{"compound": "Hf5C4O", "space_group": "R-3m", "method": "GGA-PBEsol", "elastic constant C33 [GPa]": 430.5, "elastic constant C44 [GPa]": 160.6, "Poisson's ratio (Hill average)": 0.215, "longitudinal speed of sound in a polycrystal [km/s]": 5.923, "transverse speed of sound in a polycrystal [km/s]": 3.568, "elastic Debye temperature [K]": 510.8}
{"compound": "C4H3BrN2", "space_group": "P21/c", "system": "at 3 GPa", "method": "r2SCAN+D4", "calculated band gap [eV]": 3.12}
{"compound": "C10H8Cl2CuI2N2", "space_group": "P-1", "method": "r2SCAN+D3(BJ)-ATM", "volume [Å³ per atom]": 13.5, "observed": "volume = 13.66 Å³/atom (120 K, diffraction)"}
{"compound": "TaVPt4Ni2", "space_group": "C222", "method": "r2SCAN meta-GGA", "volume [Å³ per atom]": 14.1}